DFT results

r²SCAN+rVV10 run on SbSiTe₄ [P1̄], spin-paired calculation finished: computed min. direct gap = 0.88 eV
HSE06 run on K₂Ag₄Te₃ [C2/m] finished: computed min. direct gap = 0.75 eV, computed band-gap energy (incl. SOC) = 0.66 eV
r2SCAN run on CoTcO₃ [R3̄] finished: computed min. direct gap = 0.94 eV
r²SCAN+rVV10 run on Bi₄O₅S [Pbcn] finished: computed min. direct gap = 1.75 eV
r²SCAN+U+rVV10 run on CoWO₃(SeO₄) [Pmn2₁] finished: computed min. direct gap = 2.62 eV
r²SCAN+rVV10 run on ZnSeF₆ [Pnma] finished: computed min. direct gap = 5.28 eV
HSE06 run on SrCuSF [P4/nmm] finished: computed min. direct gap = 2.87 eV; vs experimental value: band gap = 3.1 eV
r²SCAN+U run on LiCoO₂ [Pna2₁] finished: computed min. direct gap = 1.55 eV
r²SCAN+rVV10 run on Ge₂SiP₄ [Pnnm] finished: computed min. direct gap = 1.15 eV
HSE06 run on CsFeSiO₄ [Pmc2₁] finished: computed min. direct gap = 4.64 eV, density = 3.82 g cm⁻³
r²SCANh run on MgBeS2 [I-42d] finished: computed min. direct gap = 4.23 eV, density = 2.24 g cm⁻³
HSEsol run on Cu2CdSiTe2Se2 [Fmm2] finished: computed min. direct gap = 1.18 eV, density = 5.76 g cm⁻³, formation energy with respect to competing phases = 21 meV/atom
r²SCAN+rVV10 run on NbWS₅ [P1] finished: computed min. direct gap = 0.20 eV
r2SCAN run on InWO3 [Pn-3] finished: computed min. direct gap = 0.23 eV
HSE06 run on Ag₇Zn₇Fe₃GaO₃F₂₇ [P3] finished: computed min. direct gap = 2.87 eV
HSE06 run on NaSrRuSiO₆ [F4̄3m] finished: computed min. direct gap = 2.18 eV, density = 5.43 g cm⁻³, formation energy with respect to competing phases = 192 meV/atom
HSE06 run on NaMgAlIrO₆ [C2] finished: computed min. direct gap = 2.01 eV
HSE06 run on Cs2Se2O7 [P1] finished: computed min. direct gap = 5.44 eV, computed band-gap energy (incl. SOC) = 5.44 eV
HSE06 run on ZnGe₂(NH₃)₂(CH₃)₂SeS₃ [P1] finished: computed min. direct gap = 3.59 eV, density = 1.68 g cm⁻³, formation energy with respect to competing phases = 17 meV/atom
HSE06 run on BaMo3O10 [P21/c] finished: computed min. direct gap = 3.91 eV, density = 4.88 g cm⁻³, formation energy with respect to competing phases = 18 meV/atom
r2SCAN run on La2ZnO4 [I4/mmm] finished: computed min. direct gap = 1.94 eV
HSE06 run on β-MnO₂ [P4₂/mnm] finished: computed min. direct gap = 2.20 eV, density = 5.30 g cm⁻³; vs experimental value: band gap = 0.26 eV (β), density = 5.08 g/cm³ (tetragonal, 298 K)
r²SCAN+D4 run on MoS₂ [P6̄2c] finished: computed min. direct gap = 1.38 eV
HSE06 run on YZr₃O₃N₃ [I2₁3] finished: computed min. direct gap = 3.72 eV, computed band-gap energy (incl. SOC) = 3.40 eV